[PET-OMat-S (machine-learned potential)] Ta3NbCo8 in P3m1, #156: volume per atom = 13 A^3/atom
[rev-vdW-DF2] TaWSe4 in P-6m2, #187: volume per atom = 21 A^3/atom
[GGA-PBEsol] TaNiAl2 in I4/mmm: lattice parameter a = 3.851 Å, c-axis length = 7.803 Å, D_calc = 8.425 g/cm³, mean distance to the closest neighbouring atom = 2.723 Å, minimum first-shell distance around Ni = 2.723 Å, maximum first-shell Ni–neighbour separation r_max = 2.741 Å
[GGA-PBEsol] TiWO5 in Pmn2_1, #31: theoretical lowest direct bandgap = 1.428 eV
[PBE+D3(BJ)] AlB7N8 in Pmm2 (remark: doubtful): m_h* (harmonic average over directions) = 1.121 m_0
[r²SCAN] Se in C2/m, #12, 3 GPa: maximum first-shell Se–neighbour separation r_max = 3.053 Å, relative volume change = -4.802 %
[SevenNet-l3i5 (machine-learned potential)] Sn3N4 in P31c, #159, under uniaxial strain of +2.4% in the [1-100] direction: strain-induced change in total energy = 3.675 meV per atom, stress along the uniaxial loading direction (positive for tension) = 2.864 GPa
[r²SCAN] InAu2Sb3 in P3m1, #156, 1.5 GPa: volume per atom = 30 A^3/atom
[PET-OMAD-S (machine-learned potential)] B1 PbTe: volume per atom = 33 A^3/atom; vs expt.: volume = 33.61 Å³/atom (298 K, diffraction)
[r²SCAN] Ir4Cd in R-3m, #166, -0.75% (0001) biaxial strain: perpendicular strain ε_⊥ along the (0001) normal = 0.493 %
[GGA-PBE] Ta2O5 in Pmm2, #25, +1% (100) biaxial strain: maximum first-shell O–neighbour separation r_max = 2.202 Å, perpendicular strain ε_⊥ along the (100) normal = -0.177 %
[r²SCAN] rock-salt ZrN in Fm-3m, +1.5% uniaxial strain along [001] (remark: without LO-TO splitting): ω_max(Γ) = 494 cm^-1